Q: What does MACE-MPA-0 (machine-learned potential) give for Mg₂TaN₃ (space group C2/c) (uniaxial strain ∥ [010]: +1.5%)?
A: The volume is 13 Å³ per atom.

As measured, C6H2F4 (P21/c) at ambient pressure has a volume of 11.81 Å³/atom (173 K, diffraction).
Task: estimate the HSE06+D3(BJ) result for C₆H₂F₄ (space group P2₁/c) (under 2 GPa).
Answer: volume 10 Å³ per atom

Q: What does HSE give for ordered In₁.₂₅Al₀.₇₅NSb (space group R3m)?
A: The volume is 21 Å³ per atom.

Task: estimate the HSEsol result for Sb₃Se₄ (space group P6₃/m).
Answer: volume 27 Å³ per atom